DFT results

crystal & space group & case & measured & theory & remark & result \\
\hline
stannite Cu2CdSnS4 & I-42m & - & - & SevenNet-l3i5 (machine-learned potential) & - & volume per atom 21.8 Å3/atom \\
C$_{6}$CdCs$_{2}$FeN$_{6}$ & Fm$\bar{3}$m, no. 225 & -1.2% biaxial strain parallel to (001) & - & PBE & - & mass per unit volume 3.148 g/cm^3; average nearest-neighbor distance 1.619 Å; shortest bond length from Cs to its first coordination sphere 3.792 Å; maximum first-shell bond length around cesium 3.901 Å; lattice strain perpendicular to the (001) planes 0.915 % \\
ordered TiGa$_{0.5}$Al$_{0.5}$ & Pmm2, no. 25 & - & - & LDA & - & volume per atom 15.0 Å3/atom \\
copper silver sulfide & Cmcm, no. 63 & - & AgCuS (room-temperature orthorhombic (beta), Cmc21): band gap = 0.9 eV (optical diffuse reflectance) & GW (G₀W₀@PBE) & doubtful: the step to a band edge, which was taken from another method's bands, may not hold here & calculated minimum direct band gap 0.648 eV \\
cubic zirconium(III) nitride & - & +1.5% biaxial strain parallel to (001) & unstrained ZrN (Fm-3m): volume = 11.99 Å³/atom (diffraction) & MACE-MPA-0 (machine-learned potential) & - & volume per atom 12.5 Å3/atom \\
N$_{2}$ScY & P4/mmm, no. 123 & uniaxially strained by +1% along [110] & - & PBEsol & - & volume per atom 12.9 Å3/atom \\
half-Heusler BiNiSc & - & - & - & PBEsol & without LO-TO splitting & maximum zone-center phonon frequency (no LO-TO splitting) 224 1/cm \\
CoFe$_{2}$Pt$_{5}$ & P4/mmm, no. 123 & cell parameters taken from Fe$_{2}$CoNi$_{5}$ & - & PBE & - & mean density of states in a window of roughly ±0.2 eV centred on E$_{F}$ 1.019 states/eV per atom; spin polarization around the Fermi energy -18.78 %; largest atomic spin magnetic moment 2.377 μ_B \\